{"formula": "N4SnZr2", "sg": "Fd-3m", "xc": "r2SCAN+rVV10", "B0 [GPa]": 206}
{"formula": "delafossite AgFeO2", "sg": "R-3m", "xc": "r²SCAN", "B0 [GPa]": 148}
{"formula": "F6In2Si", "sg": "Fm-3m", "xc": "r2SCAN+rVV10", "B0 [GPa]": 27}
{"formula": "BrCa2KSb2Te2Y2Zr", "sg": "P4/nmm", "xc": "LDA", "B0 [GPa]": 49}
{"formula": "Ho3Pt2", "sg": "R-3", "xc": "r²SCAN", "B0 [GPa]": 81}
{"formula": "Au5CdInNiPd", "sg": "P1", "xc": "r²SCAN", "B0 [GPa]": 140}
{"formula": "Lu12Zr11PO41N", "sg": "P1", "xc": "r²SCAN", "B0 [GPa]": 118}
{"formula": "Ba3BrGaTe4", "sg": "I4/mcm", "xc": "GGA-PBEsol", "B0 [GPa]": 32}
{"formula": "Bi6Mg26Th4O43", "sg": "P-1", "xc": "r2SCAN+U", "B0 [GPa]": 110}
{"formula": "FO4STl", "sg": "C2/c", "xc": "r2SCAN+rVV10", "B0 [GPa]": 35}
{"formula": "C4Hf3U", "sg": "Pmmm", "xc": "r²SCAN", "B0 [GPa]": 219}
{"formula": "NbRh5", "sg": "Cmmm", "xc": "r²SCAN", "B0 [GPa]": 270}
{"formula": "C7Ge2Zr8", "sg": "P-3m1", "xc": "r²SCAN", "B0 [GPa]": 197}
{"formula": "IrP3Si5", "sg": "P1", "xc": "r²SCAN", "B0 [GPa]": 131}
{"formula": "KNbO2", "sg": "P63/mmc", "xc": "r²SCAN", "B0 [GPa]": 154}
{"formula": "AuO32Sr16Zr7", "sg": "P-1", "xc": "GGA-PBEsol", "B0 [GPa]": 120}
{"formula": "Sn3Y5Zn", "sg": "P6_3/mcm", "xc": "r²SCAN", "B0 [GPa]": 67}
{"formula": "IMg12SbTe10", "sg": "Pmm2", "xc": "r2SCAN+rVV10", "B0 [GPa]": 30}
{"formula": "GeS16Zn15", "sg": "I-43m", "xc": "r²SCAN", "B0 [GPa]": 74}
{"formula": "CuGaO8RbSb2", "sg": "Pm", "xc": "r²SCAN", "B0 [GPa]": 114}
{"formula": "InMg5Pt", "sg": "P4/mmm", "xc": "r²SCAN", "B0 [GPa]": 57}
{"formula": "MgPbPdPt", "sg": "Cmcm", "xc": "GGA-PBEsol", "B0 [GPa]": 111}
{"formula": "Mg2MoB4", "sg": "R-3m", "xc": "LDA", "B0 [GPa]": 155}
{"formula": "Cs2ZrTi3O9", "sg": "P63/m", "xc": "r²SCAN", "B0 [GPa]": 51}
{"formula": "Li3SiS", "sg": "R-3m", "xc": "r²SCAN", "B0 [GPa]": 45}
{"formula": "huanzalaite (magnesium tungstate)", "xc": "r2SCAN+U", "B0 [GPa]": 150, "measured": "bulk modulus = 160 GPa (wolframite, powder, high-pressure x-ray diffraction)"}
{"formula": "half-Heusler MgPdSb", "sg": "F-43m", "xc": "r2SCAN+rVV10", "B0 [GPa]": 94}
{"formula": "CdIn4Li4S6Se4Zn", "sg": "Pmc2_1", "xc": "r2SCAN+rVV10", "B0 [GPa]": 43}
{"formula": "CaNd2Pt2", "sg": "R-3", "xc": "r²SCAN", "B0 [GPa]": 63}
{"formula": "B8Cr3NiO24Ru4", "sg": "R-3", "xc": "r²SCAN", "B0 [GPa]": 212}
{"formula": "Ge8Hf2NbSc", "sg": "Imm2", "xc": "r²SCAN", "B0 [GPa]": 115}
{"formula": "Ag8Li2Mg5Pb5S20", "sg": "I-4", "xc": "r²SCAN", "B0 [GPa]": 49}